formula	space group	case	theory	remark	result	experimental value
Ca2ZnNSb	P4/mmm	-	PET-MAD-S 1.6 (machine-learned potential)	-	lowest optical phonon at the zone centre (negative if imaginary) 66.73 cm⁻¹	-
SbAsP6	R3	-	HSE06	doubtful: it includes the strain energy of another functional's geometry	energy of mixing from AsP3 and SbP3 in the R3 structure 6.425 meV/atom	-
InGa4PAs4	R3m	-	PET-OMAD-S+D3(BJ) (machine-learned potential)	-	bulk modulus 68 GPa	-
Zr2Ni2Sn	Cmmm	+1.5% biaxial strain parallel to (010)	LDA	-	volume 16.9 Å³ per atom	unstrained Zr2Ni2Sn (P4/mbm): volume = 17.05 Å³/atom (diffraction)